When spinel V2MgO4 [Fd-3m] is calculated with hybrid DFT (HSE06) (remark: not the ground state), the largest atomic spin magnetic moment is 1.867 μ_B. Experiment gives it an ordered moment of 0.47 μB (for V, the component along c, at a low temperature, by neutron diffraction, on a single crystal).

We ran hybrid DFT (HSE06) on Sr3InO [Pm-3m] (remark: doubtful: the cells may be in different spin or electronic states, so their differences needn't come from the stated change) and found that its density of states within about 0.4 eV of the Fermi energy is 0.554 states/eV per atom.

We ran DFT-PBEsol on Sc6PtTe2 [P-62m] and found that its elastic tensor component C33 is 120.0 GPa, its elastic tensor component C44 is 56.61 GPa, its Poisson's ratio (Voigt–Reuss–Hill average) is 0.332, its polycrystalline P-wave velocity is 4.492 km s⁻¹, its transverse sound velocity v_t of the polycrystalline aggregate is 2.252 km s⁻¹ and its elastic-constant Debye temperature T_D is 270.6 K.

We ran DFT-PBEsol on a (110)-oriented film of AgAu2Nb (about 8 Å thick, with lithium in place of the outermost silver) and found that its work function φ is 4.3 eV.